r2SCAN+U+rVV10 predicts that Fr7Fe2Cl11 (space group C2/m) has a cell volume per atom of 32.9 A^3/atom.
r²SCAN gives TlBiOF2 (space group P4/nmm) a cell volume per atom of 19.3 A^3/atom.
PBE predicts that AuIr2Hf2 (space group #127) has a cell volume per atom of 18.4 A^3/atom.
Experiment gives CaMoO3 (Pnma) a volume of 11.84 Å³/atom (diffraction). r²SCAN gives CaMoO3 (space group Pnma) (no spin) a cell volume per atom of 11.7 A^3/atom.
r2SCAN+U predicts that WVKCl6 (space group #143) has a cell volume per atom of 29.9 A^3/atom.
r²SCAN predicts that Ir2As (space group #225) has a cell volume per atom of 15.7 A^3/atom.
r²SCAN gives copper zinc silicon selenide (space group #31) a cell volume per atom of 21.1 A^3/atom.
rev-vdW-DF2 predicts that TaBS4 (space group #141) has a cell volume per atom of 17.3 A^3/atom.
HSE06 predicts that Na2Ba2OTe2 (space group I4/mmm) has a cell volume per atom of 32.8 A^3/atom.
r²SCAN gives TiHgTe2 (space group #164) a cell volume per atom of 30.6 A^3/atom.
r²SCAN gives NiCo4Y (space group #191) a cell volume per atom of 13.7 A^3/atom.
r2SCAN+rVV10 predicts that RbTc2O3F3 (space group Fdd2) has a cell volume per atom of 15.4 A^3/atom.
When CdV2O6 (C2/m) is measured, the volume is 12.01 Å³/atom (diffraction). r2SCAN+rVV10 gives cadmium metavanadate (space group #6) a cell volume per atom of 13.6 A^3/atom.
r²SCAN predicts that Al8ZrC7 (space group #166) has a cell volume per atom of 11.7 A^3/atom.
r²SCAN gives Ba3CsGeCl3 (space group #221) a cell volume per atom of 37.1 A^3/atom.
r2SCAN+rVV10 predicts that Sr2SeCl2 (space group P-3m1) has a cell volume per atom of 29.0 A^3/atom.
HSE06 gives SnSrN2 (space group #122) a cell volume per atom of 17.0 A^3/atom.
HSE06 gives SnHgSr2Te4 (space group #123) a cell volume per atom of 34.2 A^3/atom.
optB86b-vdW gives Au3Pb2AgS4 (space group #2) a cell volume per atom of 24.1 A^3/atom.
r²SCAN gives CrMnGaC (space group R3m) a cell volume per atom of 11.7 A^3/atom.
Experimentally, Sb2O3 (Fd-3m) has a volume of 17.34 Å³/atom (diffraction). r²SCAN gives diantimony trioxide (space group #14) a cell volume per atom of 18.9 A^3/atom.
PBE predicts that CaCdSn (space group P63mc) has a cell volume per atom of 27.1 A^3/atom.
r²SCAN gives Rh2EuLi2 (space group #139) a cell volume per atom of 18.0 A^3/atom.
r²SCAN predicts that K2TaO4H (space group #8) has a cell volume per atom of 13.3 A^3/atom.
r²SCAN gives HgNa2SiS4 (space group #82) a cell volume per atom of 24.4 A^3/atom.
r2SCAN+rVV10 gives PtNiTe3 (space group #166) a cell volume per atom of 22.9 A^3/atom.
r2SCAN+rVV10 gives MnLiF4 (space group #12) a cell volume per atom of 10.6 A^3/atom.
r²SCAN predicts that PdMnP (space group #189) has a cell volume per atom of 14.5 A^3/atom.
r²SCAN gives ScPt4Al (space group I4/mmm) a cell volume per atom of 15.4 A^3/atom.
Experimentally, GaS (P63/mmc) has a volume of 21.57 Å³/atom (diffraction). PBE gives beta-gallium monosulfide a cell volume per atom of 25.4 A^3/atom.
r2SCAN+U gives Ba3MnTc2O9 (space group R3m) a cell volume per atom of 13.7 A^3/atom.
Measurements on Be2SiO4 (R-3) find a volume of 8.85 Å³/atom (diffraction). r²SCAN gives beryllium orthosilicate (space group #148) a cell volume per atom of 8.8 A^3/atom.